Ni3 O9 Sr4 (P321)
functional: r²SCAN+U
mean atomic volume: 12.5 Å^3/atom

Au1 Cu1 O2 Tl2 (F222)
functional: r²SCAN+U
mean atomic volume: 20.4 Å^3/atom

Ga1 Pt3 Zn2 (Pmmm)
functional: optB86b-vdW
mean atomic volume: 14.5 Å^3/atom

Ca1 Ir2 P2 (P3221)
functional: DFT-r2SCAN
mean atomic volume: 17.8 Å^3/atom
experiment: volume 17.74 Å³/atom (diffraction)

rock-salt ScP
functional: DFT-r2SCAN
mean atomic volume: 18.8 Å^3/atom
experiment: volume 18.74 Å³/atom (diffraction)

Na2 Pd1 Te2 (Immm), spin-unpolarized
functional: r²SCAN+rVV10
mean atomic volume: 26.8 Å^3/atom

Ba1 Mg1 Nd1 O6 Ta1 (P21)
functional: DFT-r2SCAN
mean atomic volume: 13.0 Å^3/atom

Ag1 Br6 Cu1 Hg1 Zn1 (C2)
functional: r²SCANh
mean atomic volume: 30.1 Å^3/atom